Calculations on AlB2-type MgB2 (P6/mmm) (+3% shear strain between [1-100] and [11-20]) with r2SCAN+rVV10 yield a computed band gap Eg of 0.00 eV. Experimentally, unstrained MgB2 (P6/mmm) has a band gap of 0 eV (a metal, no gap).
Calculations on trigonal Fe2Co intermetallic (#164) (biaxially strained by +1.5% in the (0001) plane) with PBEsol+DMFT yield a largest screened d-shell local moment in the paramagnetic phase of 2.323 μ_B and a largest unscreened (instantaneous) d-shell local moment of 2.627 μ_B.
Calculations on TiGe2O6 (P-31m) with r²SCAN yield a ΔEf of -2.26 eV/atom.
With PET-OMat-S (machine-learned potential), we obtain for rhombohedral Sr2OS (#166) a lowest zone-center optical phonon frequency (negative if imaginary) of 95.03 cm-1, a direction-averaged lattice contribution to the thermal conductivity at 300 K of 2.356 W/mK, a κ_lat ⊥ c at 300 K of 2.127 W/mK, a κph ∥ c at 300 K of 2.812 W/mK and an average κL at 300 K (isotopically pure) of 2.360 W/mK.